Task: estimate the HSE06 result for Sc3GeSe2 (space group Immm).
Answer: atomic volume 20.5 Å³ per atom

Q: What does PET-OMAD-S (machine-learned potential) give for Nb2Si3C5 (space group R3m)?
A: The atomic volume is 11.8 Å³ per atom.

Q: What does HSEsol give for Ir2Al3 (space group I4/mmm)?
A: The atomic volume is 13.6 Å³ per atom.

Q: What does PBEsol give for Rb2P2SO5 (space group Imm2)?
A: The atomic volume is 20.7 Å³ per atom.

Q: What does HSE06 give for ZnSc2InN (space group P4/mmm)?
A: The atomic volume is 16.8 Å³ per atom.

Q: What does rigid-ion Morse (force field) give for Mg2SnGeO6 (space group C2/m)?
A: The atomic volume is 10.2 Å³ per atom.

Task: estimate the HSE06 result for Co2LiSn (space group Fm-3m) (remark: doubtful: a missing or small moment may come from starting with too little spin, or none).
Answer: atomic volume 12.5 Å³ per atom

Task: estimate the rigid-ion Morse (force field) result for MnO (space group R3m) (remark: doubtful: it relaxed to a cell whose proportions differ from the given one's by over 8%).
Answer: atomic volume 14.0 Å³ per atom
In the lab, MnO (Fm-3m) shows a volume of 10.96 Å³/atom (diffraction).

Task: estimate the r²SCAN result for FrSr2F5 (space group I4/mmm).
Answer: atomic volume 20.3 Å³ per atom

Q: What does BEEF-vdW give for Ti2Nb2C3N (space group Cmmm)?
A: The atomic volume is 10.7 Å³ per atom.

Task: estimate the HSE06 result for Ag3TeO4F (space group P-43m).
Answer: atomic volume 16.3 Å³ per atom

Task: estimate the GAM result for Ca3Cd2Cu2As4 (space group P-3m1).
Answer: atomic volume 23.3 Å³ per atom